r²SCAN predicts that Li2PdH4 (Cmce) has a ρ of 3.06 g cm⁻³, a decomposition energy ΔEd (compound minus competing phases) of 16 meV/atom and a cohesive energy of 2.71 eV per atom.

r²SCAN gives HfTa₈ (I4/mmm) a width of the photon-energy interval showing hyperbolic behaviour of 0.00 eV, a metric chroma (C*) of 14, a CIELAB L* of 70, an a* (CIE 1976 L*a*b*) of 13, a b* of 2 and a lowest principal plasma energy of 5.54 eV.

r²SCAN gives CaYCdIn (F-43m) a net magnetic moment μ of 0.00 μ_B/atom.

PBEsol gives BaSrBe4N4 (P4/m) (temperature: 300) a largest eigenvalue of the κl tensor at 300 K (Peierls–Boltzmann equation, DFT-PBEsol) of 9.77 W/m-K, a smallest eigenvalue of the κ_lat tensor at T = 300 K (PBEsol) of 2.31 W/m-K, a PBEsol lattice thermal conductivity anisotropy κ_max/κ_min at 300 K of 4.2, an average lattice thermal conductivity of the isotopically pure crystal at 300 K (BTE, PBEsol) of 7.31 W/m-K, a mean frequency-normalised phonon broadening at 300 K from Boltzmann transport with the PBEsol functional of 3.3 % and a mean free path at which the normalised cumulative κph reaches 0.5 at 300 K in PBEsol BTE calculations of 7.8 nm.

an independent-particle absorption spectrum (r2SCAN+rVV10, shifted to HSE06's gap) predicts that K₄HgP₂ (R3̄m) has an ion-clamped dielectric constant within the independent-particle approximation (IPA) of 5.19, a difference in optical absorption threshold between polarizations of 0.10 eV and a theoretical absorption onset offset E_onset − Eg of 0.59 eV.

r2SCAN+rVV10 predicts that LiMnAs (P4/nmm) has a cell volume per atom of 17.1 Å3/atom. Experiment gives it a volume of 18.72 Å³/atom (diffraction).

r²SCAN gives ScVNi3Pt3 (P63/mmc) a max. atomic moment of 0.90 μ_B, a magnetisation μ0M of 0.03 T, a magnitude of the spin polarisation of the Fermi-level density of states of 83 % and a FM stabilisation energy against the most favourable competing order of 14.1 meV per magnetic atom.

r2SCAN+rVV10 gives CaSn₂P₂ (R3̄m) a net magnetic moment μ of 0.00 μ_B/atom.

r2SCAN, from the optical spectrum gives MgZn (P6₃/mmc) an intraband plasma frequency of 6.21 eV.

r²SCAN predicts that Pt2GaAl2 (P-3m1) has a ΔEf of -0.94 eV per atom.

r2SCAN+rVV10 gives silver gallium selenide (AgGaSe₂) (P4̄m2) a theoretical EP at the smallest direct gap of 3.74 eV and a theoretical absorption onset offset E_onset − Eg of 0.14 eV.

vdW-DF3-opt2 gives Zr₄AsSBr₄ (P3̄m1) a ρ of 5.58 g cm⁻³, a decomposition energy ΔEd (compound minus competing phases) of 72 meV/atom and an electronic DOS g(EF) of 0.30 per eV per atom.

r²SCAN predicts that AgAuS (Cmcm) (remark: without LO-TO splitting) has a top zone-centre optical mode of 343 1/cm.

r2SCAN+rVV10 predicts that SrHg2IF (P4/nmm) has a net magnetic moment μ of 0.00 μ_B/atom.

isotropic Eliashberg theory in PBEsol gives CaPd₂As₂ (I4/mmm) an isotropic Eliashberg Tc of 1.1 K. Experiment gives CaPd2As2 (I4/mmm) a superconducting temperature of 1.27 K (by heat capacity, on a single crystal).

r²SCAN predicts that Pd₄PtGaAs (P4/mmm) has a net magnetic moment μ of 0.00 μ_B/atom.